First-principles data

Measurements on CdGa2Se4 (I-4) find a volume of 25.28 Å³/atom (diffraction). According to AM05, defect chalcopyrite CdGa₂Se₄ has a volume of 25.9 Å³ per atom.
According to MACE-MPA-0 (machine-learned potential), BaO₆SrZr₂ (Cmcm, No. 63) (-1.6% equibiaxial strain in (001)) has a volume of 14.6 Å³ per atom.
According to r2SCAN, CrNa₄O₅Pd (Cmcm, No. 63) has a largest local magnetic moment (spin contribution) of 2.010 Bohr magnetons.
According to PBEsol, CPb3 (Pm) has a cell length a of 7.960 angstrom, a lattice constant b of 3.551 angstrom, a c-axis length of 12.09 angstrom, a ρ_calc of 9.246 g/cm3, a nearest-neighbor distance averaged over all atoms of 2.485 angstrom and a lattice angle β of the conventional cell of 92.65 degrees.
At the PET-OMAD-S (machine-learned potential) level, Cu₄GaIn₃O₈ (P2/m, No. 10) (uniaxial strain ∥ [100]: +2%) shows an E_strained − E_unstrained of 2.210 meV per atom and a stress along the uniaxial loading direction (positive for tension) of 2.714 GPa.
At the PBEsol level, MgSe₂Zn (Cm, No. 8) shows a volume of 24.2 Å³ per atom.
According to r2SCAN, CoCu₂In₆Pd₃ (P2/m, No. 10) (remark: doubtful: it includes the strain energy of another functional's geometry) has a heat of formation of -0.28 eV/atom.
According to SevenNet-0 (machine-learned potential), InSb (Cmcm, No. 63) (remark: doubtful) has an energy difference ΔE vs. the rock salt (B1) structure of -15.44 meV per atom.
According to PBE, HfZr2Nb2N5 (R3m) (at 8 GPa) has a volume of 11.2 Å³ per atom.
At the TPSS level, B4 MgO shows a hole effective mass (harmonic mean over directions) of 0.982 mₑ.
According to PET-OMat-S (machine-learned potential), RhRu₅ (C2/m, No. 12) (+2.4% equibiaxial strain in (001)) has an E_strained − E_unstrained of 30.13 meV per atom and a ⟨σ∥⟩ (tension positive) of 13.75 GPa.
At the PET-MAD-S 1.6+D3(BJ) (machine-learned potential) level, Al4PAs3 (Pmm2) (+1.5% biaxial strain in the (001) plane) shows an E_strained − E_unstrained of 3.325 meV per atom and a ⟨σ∥⟩ (tension positive) of 1.593 GPa.
At the PBE level, Al₅AsP₄ (I4̄, No. 82) (-1% equibiaxial strain in (001)) shows a hole effective mass (harmonic mean over directions) of 0.336 mₑ.
At the PBEsol level, CNbTi₂ (R3̄m, No. 166) (pressure: 2 GPa) shows a density of states N(E) averaged over approximately EF ± 0.2 eV of 1.033 states/eV per atom and a mean carrier speed at the Fermi energy of 2.746 10⁵ m/s.
According to HSE06@PBE, a two-dimensional crystal of Mo₂O₈Zr (biaxial in-plane strain ε = +1%) has a calculated band gap Eg of 5.08 eV.
At the PBE level, GaO₄TlZn (R3m, No. 160) (lattice parameters set to ZnTlAlO₄ values) shows a Hill-averaged shear modulus GH of 45.63 GPa, a Hill-averaged Young's modulus of 125.8 GPa, an elastic stiffness c11 of 231.8 GPa, an elastic stiffness c12 of 148.1 GPa and an elastic stiffness c13 of 133.5 GPa.
In the lab, unstrained MoP (P-6m2) shows a highest zone-centre phonon of 409 cm⁻¹ (single crystal, Raman at room temperature). According to PBEsol, MoP (I4₁md, No. 109) (lattice parameters set to TaP values) (remark: without LO-TO splitting) has a highest-frequency Γ mode without LO–TO splitting of 397 1/cm.
According to PBEsol, Al₂AsGa₂P₃ (Amm2, No. 38) has a cell length a of 3.897 angstrom, a lattice constant b of 7.792 angstrom, a c-axis length of 11.01 angstrom, a ρ_calc of 3.590 g/cm3, a nearest-neighbor distance averaged over all atoms of 2.373 angstrom and a minimum distance from As to its nearest neighbors of 2.418 angstrom.
At the PBE level, HfO₅W (Pmc2₁, No. 26) (remark: doubtful) shows a hole effective mass (harmonic mean over directions) of 5.573 mₑ.
According to HSE06@PBE, In2GaAlO6 (P-6m2) (+1% biaxial strain in the (11-20) plane) has a calculated smallest direct gap of 3.663 eV.
In the lab, unstrained CdS (hexagonal, P63mc) shows a static permittivity of 8.9 (single crystal). According to PBEsol, wurtzite CdS (P6₃mc, No. 186) (-1.2% equibiaxial strain in (0001)) (remark: doubtful) has a static k value of 9.5.
At the PBEsol level, GaO₆Sc₃ (R3, No. 146) shows a volume of 11.8 Å³ per atom.
According to r2SCAN, a sheet of TaSSe (on the lattice of MoSSe) has a nearest-neighbor distance averaged over all atoms of 2.478 angstrom, a thickness between the outermost atoms of 3.300 angstrom and a mean bond length between the Ta site and its 6 nearest neighbours of 2.500 angstrom.
At the SevenNet-l3i5 (machine-learned potential) level, Cs2SnGeBr6 (P4/m) (+2.4% biaxial strain in the (100) plane) shows an E_strained − E_unstrained of 4.578 meV per atom and a ⟨σ∥⟩ (tension positive) of 0.766 GPa.